WC run on monoclinic ordered Ga0.25In0.25Al0.5N [C2/m, #12], [001] axis strained uniaxially by +1.5% finished: calculated E_g = 2.04 eV
optB88-vdW run on orthorhombic CuIr3La4 [Pmm2, #25] finished: calculated E_g = 0.00 eV
HSE06 run on tetragonal VMoO5 (vanadyl molybdate) [P4/n, #85] finished: calculated E_g = 2.44 eV [lab value: optical gap = 0.9 eV (direct allowed plot, lower of two edges, photoacoustic spectroscopy)]
r2SCAN run on Li8Hg [I4/mmm] finished: calculated E_g = 0.00 eV
HSE06 run on tetragonal ordered In0.2Al0.8As0.8Sb0.2 [I-4m2, #119], at 4 GPa finished: calculated E_g = 1.70 eV
HSE06 run on FeB-type titanium monoboride, (010)-plane biaxial strain: -1.2% finished: calculated E_g = 0.00 eV [lab value: unstrained TiB (Pnma): band gap = 0 eV (a metal, no gap)]
HSE06 run on orthorhombic Cd3PbSeTe3 [Pmm2, #25], (001)-plane biaxial strain: +0.5% finished: calculated E_g = 1.70 eV
HSE06 run on tetragonal AgAl3Bi2Se2 [P-4m2, #115] finished: calculated E_g = 0.38 eV
HISS+SOC run on rhombohedral NiPd2Sc4Zn [R-3m, #166] finished: calculated E_g = 0.00 eV
PBE0 run on rhombohedral CaCl6Li2Pb [R3, #146], [0001] axis strained uniaxially by +1.5% finished: calculated E_g = 6.00 eV
HSE06 run on tetragonal BiPSSr4 [I4mm, #107] finished: calculated E_g = 1.05 eV
PBEsol run on tetragonal Cr2Nb3 [I4/mmm, #139] finished: calculated E_g = 0.00 eV
BEEF-vdW run on orthorhombic Li2S2SeSn [Cmc21, #36] finished: calculated E_g = 2.05 eV
HSE06 run on TiRh [P4/mmm], +4.5% shear strain between [100] and [001] finished: calculated E_g = 0.00 eV [lab value: unstrained TiRh (phase not stated): band gap = 0 eV (a metal, no gap)]
PBE0 run on orthorhombic ordered Zr0.5Ti0.5O2 [Pmmm, #47], [010] axis strained uniaxially by +1.2% finished: calculated E_g = 4.14 eV [lab value: unstrained Zr0.5Ti0.5O2 (alloy, Pbcn): band gap = 3.65 eV (diffuse reflectance at room temperature)]
M06-SX run on monoclinic C22H12S2 [P21, #4] finished: calculated E_g = 2.33 eV
LDA run on C6Al2Cl10N2Te4 [P-1] finished: calculated E_g = 0.46 eV
HSE06 run on tetragonal Cd3Fe4Ge [P4/mmm, #123] (remark: doubtful: it relaxed to a cell whose proportions differ from the given one's by over 8%) finished: calculated E_g = 0.00 eV
r2SCAN run on orthorhombic Cs2PdSe2 [Immm, #71] finished: calculated E_g = 1.08 eV
vdW-DF2 run on monoclinic CoCr2Ir2Ni [Pm, #6] finished: calculated E_g = 0.00 eV
GAM run on Ta3Mn8Zn [P3m1] finished: calculated E_g = 0.00 eV
HSE06 run on rhombohedral ordered Cd0.4Zn0.6Se0.6Te0.4 [R3m, #160], at 0.5 GPa finished: calculated E_g = 0.87 eV
DD-r²SCANH run on Be2CuAlTe4 [I-42m] finished: calculated E_g = 2.46 eV
optB88-vdW run on monoclinic Hg2MgTe6Zn3 [C2, #5], ε_biax = +1.6% in the (001) plane, all other strains zero finished: calculated E_g = 0.55 eV
HSE06+D3(BJ) run on TaPt3Se8 [C2/m], +1.6% uniaxial strain along [001] finished: calculated E_g = 0.00 eV
OFR2 run on tetragonal FeLuNO [P4/mmm, #123] finished: calculated E_g = 0.00 eV
BEEF-vdW run on Sb2SeTe2 [R3m] finished: calculated E_g = 0.28 eV [lab value: Sb2SeTe2 (alloy, R-3m): band gap = 0.24 eV (300 K, infrared transmission)]
HSE06 run on monoclinic CoCr2Se4 [C2/m, #12] finished: calculated E_g = 0.00 eV
OFR2 run on tetragonal CoIrNi6 [P4/mmm, #123] finished: calculated E_g = 0.00 eV
r²SCAN-L run on Hg2Sn2TeSSe2 [Cm] finished: calculated E_g = 0.00 eV
LDA run on tetragonal NiPdSn4 [P4/mmm, #123], [001] axis strained uniaxially by +0.75% finished: calculated E_g = 0.00 eV
DD-r²SCANH run on Li3GaH6 [C2/m] finished: calculated E_g = 2.79 eV